Formula & Space group & experimental value & Functional & Result \\
\hline
C$_{20}$H$_{22}$N$_4$O$_6$S$_2$ & P-1, No. 2 & - & r2SCAN+rVV10 shifted to the HSE06 gap & long-wavelength index of refraction 1.75; ε$_∞$ 3.08; optical constant n at 589 nm 1.81; optical birefringence (λ → ∞) 0.418; birefringence at 589 nm 0.484; ν$_d$ 18 \\
In$_2$Sr$_3$Cl$_8$ & C2/m, No. 12 & - & r2SCAN+rVV10 shifted to the HSE06 gap & long-wavelength index of refraction 1.73; ε$_∞$ 3.00; optical constant n at 589 nm 1.78; optical birefringence (λ → ∞) 0.008; birefringence at 589 nm 0.008; ν$_d$ 23 \\
Rb4LaAc3S8 & R-3m & - & r2SCAN+rVV10 shifted to the HSE06 gap & long-wavelength index of refraction 2.07; ε$_∞$ 4.31; optical constant n at 589 nm 2.16; optical birefringence (λ → ∞) 0.091; birefringence at 589 nm 0.111; ν$_d$ 17 \\
C$_{17}$H$_{13}$CuN$_3$O$_6$ & C2, No. 5 & - & r2SCAN+rVV10 shifted to the HSE06 gap & long-wavelength index of refraction 1.77; ε$_∞$ 3.12; optical constant n at 589 nm 1.80; optical birefringence (λ → ∞) 0.250; birefringence at 589 nm 0.275; ν$_d$ 28 \\
ZnCo4O8 & C2/m & - & r2SCAN+U shifted to the HSE06 gap & long-wavelength index of refraction 2.56; ε$_∞$ 6.57; optical constant n at 589 nm 2.83; optical birefringence (λ → ∞) 0.428; birefringence at 589 nm 0.583; direct optical absorption onset E$_{onset}$ at 1 μm⁻¹ 2.44 eV \\
C$_{26}$H$_{32}$F$_2$S$_2$ & P-1, No. 2 & - & r2SCAN+rVV10 shifted to the HSE06 gap & long-wavelength index of refraction 1.84; ε$_∞$ 3.40; optical constant n at 589 nm 1.97; optical birefringence (λ → ∞) 0.484; birefringence at 589 nm 0.726; direct optical absorption onset E$_{onset}$ at 1 μm⁻¹ 2.99 eV \\
ErDyRb$_2$Se$_4$ & P2/m, No. 10 & - & r2SCAN+rVV10 shifted to the HSE06 gap & long-wavelength index of refraction 2.27; ε$_∞$ 5.15; optical constant n at 589 nm 2.41; optical birefringence (λ → ∞) 0.103; birefringence at 589 nm 0.143; direct optical absorption onset E$_{onset}$ at 1 μm⁻¹ 3.50 eV \\
C$_{18}$H$_{20}$N$_4$O$_4$ & P1, No. 1 & - & r2SCAN+rVV10 shifted to the HSE06 gap & long-wavelength index of refraction 1.84; ε$_∞$ 3.37; optical constant n at 589 nm 1.96; optical birefringence (λ → ∞) 0.445; birefringence at 589 nm 0.676; direct optical absorption onset E$_{onset}$ at 1 μm⁻¹ 3.10 eV \\
Mn$_4$CsO$_8$ & C2/m, No. 12 & - & r2SCAN+U shifted to the HSE06 gap & long-wavelength index of refraction 2.04; ε$_∞$ 4.17; optical constant n at 589 nm 2.19; optical birefringence (λ → ∞) 0.402; birefringence at 589 nm 0.546; direct optical absorption onset E$_{onset}$ at 1 μm⁻¹ 2.47 eV \\
SnMn$_2$F$_6$ & P-31m, No. 162 & - & r2SCAN+U shifted to the HSE06 gap & long-wavelength index of refraction 1.65; ε$_∞$ 2.73; optical constant n at 589 nm 1.68; optical birefringence (λ → ∞) 0.007; birefringence at 589 nm 0.005; ν$_d$ 29 \\
CaLaAl3O7 & P21 & - & r2SCAN shifted to the HSE06 gap & long-wavelength index of refraction 1.73; ε$_∞$ 2.99; optical constant n at 589 nm 1.75; optical birefringence (λ → ∞) 0.010; birefringence at 589 nm 0.012; ν$_d$ 53 \\
Ba2CrN3 & P-1 & - & r2SCAN shifted to the HSE06 gap & long-wavelength index of refraction 2.58; ε$_∞$ 6.66; optical constant n at 589 nm 2.92; optical birefringence (λ → ∞) 0.380; birefringence at 589 nm 0.491; direct optical absorption onset E$_{onset}$ at 1 μm⁻¹ 1.77 eV \\
LaLiOSe & P4/nmm, No. 129 & - & r2SCAN shifted to the HSE06 gap & long-wavelength index of refraction 2.24; ε$_∞$ 5.03; optical constant n at 589 nm 2.34; optical birefringence (λ → ∞) 0.062; birefringence at 589 nm 0.070; ν$_d$ 19 \\
C$_{11}$H$_{13}$N$_5$O$_4$ & P2$_1$, No. 4 & - & r2SCAN+rVV10 shifted to the HSE06 gap & long-wavelength index of refraction 1.71; ε$_∞$ 2.94; optical constant n at 589 nm 1.75; optical birefringence (λ → ∞) 0.192; birefringence at 589 nm 0.222; ν$_d$ 28 \\
Yb$_2$O$_5$C & Cmcm, No. 63 & - & r2SCAN shifted to the HSE06 gap & long-wavelength index of refraction 1.80; ε$_∞$ 3.24; optical constant n at 589 nm 1.82; optical birefringence (λ → ∞) 0.137; birefringence at 589 nm 0.148; ν$_d$ 54 \\
Sn$_2$Ni$_2$SrO$_7$ & I4/mmm, No. 139 & - & r2SCAN+U shifted to the HSE06 gap & long-wavelength index of refraction 1.97; ε$_∞$ 3.89; optical constant n at 589 nm 2.02; optical birefringence (λ → ∞) 0.001; birefringence at 589 nm 0.004; ν$_d$ 31 \\
gamma-indium monoselenide & R3m, No. 160 & electronic permittivity 7 (layered, along c, reflectivity) & r2SCAN+rVV10 shifted to the HSE06 gap & long-wavelength index of refraction 2.75; ε$_∞$ 7.58; optical constant n at 589 nm 3.00; optical birefringence (λ → ∞) 0.181; birefringence at 589 nm 0.102; direct optical absorption onset E$_{onset}$ at 1 μm⁻¹ 1.24 eV \\
KNaTeO3 & P-3 & - & r2SCAN shifted to the HSE06 gap & long-wavelength index of refraction 1.74; ε$_∞$ 3.04; optical constant n at 589 nm 1.78; optical birefringence (λ → ∞) 0.104; birefringence at 589 nm 0.116; ν$_d$ 28 \\
Ce2SbS5Br & P21/c & - & r2SCAN shifted to the HSE06 gap & long-wavelength index of refraction 2.42; ε$_∞$ 5.85; optical constant n at 589 nm 2.52; optical birefringence (λ → ∞) 0.155; birefringence at 589 nm 0.180; direct optical absorption onset E$_{onset}$ at 1 μm⁻¹ 2.76 eV \\
Sc$_3$Tl$_2$KF$_{12}$ & R-3m, No. 166 & - & r2SCAN shifted to the HSE06 gap + spin-orbit coupling & long-wavelength index of refraction 1.56; ε$_∞$ 2.45; optical constant n at 589 nm 1.58; optical birefringence (λ → ∞) 0.048; birefringence at 589 nm 0.051; ν$_d$ 47 \\
BiCa$_2$SbO$_6$ & P2$_1$/m, No. 11 & - & r2SCAN shifted to the HSE06 gap & long-wavelength index of refraction 2.14; ε$_∞$ 4.58; optical constant n at 589 nm 2.24; optical birefringence (λ → ∞) 0.066; birefringence at 589 nm 0.092; direct optical absorption onset E$_{onset}$ at 1 μm⁻¹ 3.13 eV \\
PbPdCl4 & I-4m2 & - & r2SCAN+rVV10 shifted to the HSE06 gap & long-wavelength index of refraction 2.06; ε$_∞$ 4.23; optical constant n at 589 nm 2.14; optical birefringence (λ → ∞) 0.213; birefringence at 589 nm 0.241; direct optical absorption onset E$_{onset}$ at 1 μm⁻¹ 3.19 eV \\
BiRbS$_2$ & R-3m, No. 166 & - & r2SCAN shifted to the HSE06 gap + spin-orbit coupling & long-wavelength index of refraction 2.83; ε$_∞$ 7.98; optical constant n at 589 nm 3.54; optical birefringence (λ → ∞) 0.298; birefringence at 589 nm 0.688; direct optical absorption onset E$_{onset}$ at 1 μm⁻¹ 1.97 eV \\
Al$_2$NiSe$_4$ & R-3m, No. 166 & - & r2SCAN+rVV10 shifted to the HSE06 gap & long-wavelength index of refraction 2.61; ε$_∞$ 6.79; optical constant n at 589 nm 3.01; optical birefringence (λ → ∞) 0.053; birefringence at 589 nm 0.405; direct optical absorption onset E$_{onset}$ at 1 μm⁻¹ 2.20 eV \\